First-principles data

[DFT (r2SCAN)] MoB (I41/amd): volume = 10.3 A^3/atom; vs measured: volume = 10.23 Å³/atom (diffraction)
[hybrid DFT (HSE06)] GaNi5P (#123), -0.8% equibiaxial strain in (100): volume = 11.1 A^3/atom
[MACE-MPA-0 (machine-learned potential)] InLa2Te (#74): volume = 35.2 A^3/atom
[DFT-PBEsol] PtNiK4Se4 (#8): volume = 26.6 A^3/atom
[rMS-RPBEl] TiZn7 (Fm-3m): volume = 14.8 A^3/atom
[hybrid DFT (HSE06)] Rh8Li3ZnGe4 (I4/mmm): volume = 13.0 A^3/atom
[DFT-PBEsol] HfNiSi2 (Cmcm): volume = 14.1 A^3/atom
[DFT-PBEsol] CuAgGa2Se4 (P1): volume = 23.1 A^3/atom
[DFT (r2SCAN)] PbZn8 (#139): volume = 16.5 A^3/atom
[vdW-DF3-opt2] ReTa2S6 (#8): volume = 18.4 A^3/atom
[PET-OMAD-S (machine-learned potential)] In2Cu2Te3S (#5): volume = 27.2 A^3/atom
[HISS] PdNb2Te4 (#12): volume = 23.6 A^3/atom